First-principles data

1. Y2C3N6 (space group C2/m): PET-MAD-S 1.6 (machine-learned potential) Voigt–Reuss–Hill shear modulus 44.46 GPa, modulus of elasticity (Hill average) 116.5 GPa, Poisson's ratio from the Hill-averaged bulk and shear moduli 0.311, longitudinal wave velocity of the polycrystalline aggregate 6.786 km s⁻¹, polycrystalline shear wave velocity 3.556 km s⁻¹, Debye temperature derived from elastic moduli 506.4 K
2. Cu2HgSnSe2Te2 (space group Fmm2): AM05 (remark: doubtful: it includes the strain energy of another functional's geometry) E_f -0.18 eV atom⁻¹
3. white P (space group P-1), at 1.5 GPa: LDA cell volume per atom 20.4 Å3/atom [expt.: P (P-1) at ambient pressure: volume = 26.47 Å³/atom (158 K, diffraction)]
4. Pd4TeSe7 (space group P3m1): PET-OMAD-S (machine-learned potential) polycrystalline shear wave velocity 1.676 km s⁻¹, Debye temperature derived from elastic moduli 208.1 K
5. VSnS2Te2 (space group P3m1): LDA (remark: doubtful) cell volume per atom 22.7 Å3/atom
6. Ta2MnFeRu4 (space group I4/mmm): PBEsol calculated density 12.83 g/cm3, mean NN distance 2.643 Å, unit cell dimension a 5.987 Å, lattice parameter c 6.332 Å, mean interatomic distance between manganese and its 8 nearest neighbouring atoms 2.643 Å, mean interatomic distance between iron and its 8 nearest neighbouring atoms 2.643 Å
7. Te2O3F2 (space group P-1), +2% biaxial strain in the (001) plane, other dimensions held: r2SCAN+D4 E_strained − E_unstrained 2.590 meV per atom, mean in-plane stress (negative in compression) 1.338 GPa
8. Mg2NCl (space group R-3m): LAK computed energy band gap 3.37 eV
9. HfSe2 (space group Pca21): HSE06 calculated density 8.147 g/cm3, mean NN distance 2.647 Å, unit cell dimension a 6.676 Å, b-axis lattice constant 6.363 Å, lattice parameter c 6.457 Å, average distance from the Se site to its first coordination shell 2.742 Å [expt.: HfSe2 (P-3m1): density = 7.46 g/cm³]
10. Sr2SiN2F2 (space group P-3m1): PBEsol cell volume per atom 17.9 Å3/atom
11. TiPdGe (space group P-62m): WC DOS near EF (about ±0.4 eV) 0.652 states/eV per atom
12. TiZn2Sb (space group P4/mmm): LDA E_f -0.13 eV atom⁻¹
13. Ir4P4TeS3 (space group R3): LDA E_f -0.75 eV atom⁻¹
14. cubic BaF2, starting from the C2/m structure: RPA@r2SCAN energy difference ΔE with respect to the fluorite structure 0.760 meV per atom
15. Sr2Au2CoO2S2 (space group I4/mmm): MACE-MPA-0 (machine-learned potential) elastic stiffness coefficient c44 20.48 GPa, Poisson's ratio from the Hill-averaged bulk and shear moduli 0.326, longitudinal wave velocity of the polycrystalline aggregate 3.769 km s⁻¹, polycrystalline shear wave velocity 1.915 km s⁻¹, Debye temperature derived from elastic moduli 247.5 K
16. Rb2SrMgSb2 (space group P-4m2): PBEsol elastic stiffness coefficient c33 31.38 GPa, elastic stiffness coefficient c44 7.35 GPa, Poisson's ratio from the Hill-averaged bulk and shear moduli 0.276, longitudinal wave velocity of the polycrystalline aggregate 2.977 km s⁻¹, polycrystalline shear wave velocity 1.656 km s⁻¹, Debye temperature derived from elastic moduli 162.6 K
17. rock-salt CrC, (110) in-plane biaxial strain of -1.6%: optB88-vdW magnetization M 0.66 μ_B/atom
18. TaCu (space group Pnma): PBEsol bulk modulus 200 GPa
19. löllingite (FeAs2), at a pressure of 2 GPa: HSE06 (remark: doubtful: the k-points may have missed a band edge, or a crossing of bands) computed smallest valence-to-conduction band gap at the same k-point 1.769 eV
20. Na2AuH5 (space group I4mm): PET-OMat-S (machine-learned potential) bulk modulus 18 GPa
21. AgCuAl2Se4 (space group I-42m): PBEsol Debye temperature derived from elastic moduli 250.2 K
22. V4GeSiN2 (space group P-6m2): SCAN (remark: doubtful: it includes the strain energy of another functional's geometry) E_f -0.78 eV atom⁻¹
23. gamma-TiAl: PBEsol phonon-limited in-plane resistivity ρab at 300 K 16.28 uOhm cm, phonon-limited resistivity along the c axis at 300 K 29.19 uOhm cm, electron-phonon coupling parameter 0.422, electronic MFP λe (T = 300 K) 5.203 nm [expt.: TiAl (phase not stated): resistivity = 48.5 μΩ cm (fused sample)]
24. CaCuNiGa2 (space group I-4m2): SevenNet-l3i5 (machine-learned potential) elastic stiffness coefficient c44 18.39 GPa, Poisson's ratio from the Hill-averaged bulk and shear moduli 0.387, longitudinal wave velocity of the polycrystalline aggregate 4.111 km s⁻¹, polycrystalline shear wave velocity 1.766 km s⁻¹, Debye temperature derived from elastic moduli 228.1 K
25. YNbO4 (space group P2/c): PET-OMAD-S (machine-learned potential) frequency of the lowest Γ-point optical mode (negative values denote imaginary frequencies) 139.0 cm-1, average κL at 300 K 5.811 W m⁻¹ K⁻¹, orientation-averaged phonon thermal conductivity at 300 K for isotopically pure material 5.813 W m⁻¹ K⁻¹
26. Ga2Y2BN5 (space group Imm2): MACE-MPA-0 (machine-learned potential) cell volume per atom 12.7 Å3/atom
27. CrRh4 (space group I4/m), uniaxially strained by +1% along [100], zero transverse strain: SevenNet-0 (machine-learned potential) (remark: without LO-TO splitting) highest phonon wavenumber at q = 0 (without LO–TO splitting) 193 cm-1
28. MgPbCdSnTe4 (space group P2/m): PBEsol bulk modulus 49 GPa
29. Cs3WO3F3 (space group R3): Hartree-Fock+SOC computed smallest valence-to-conduction band gap at the same k-point 14.35 eV
30. Ta4ZrVN6 (space group P-6), fixed Ta4NbVN6 cell: HSE06 computed energy band gap 0.00 eV
31. Ta2TiN3 (space group P-62c): PBEsol cell volume per atom 10.9 Å3/atom
32. Mg2PbGePAs3 (space group P1): PBEsol polycrystalline shear wave velocity 2.173 km s⁻¹, Debye temperature derived from elastic moduli 244.3 K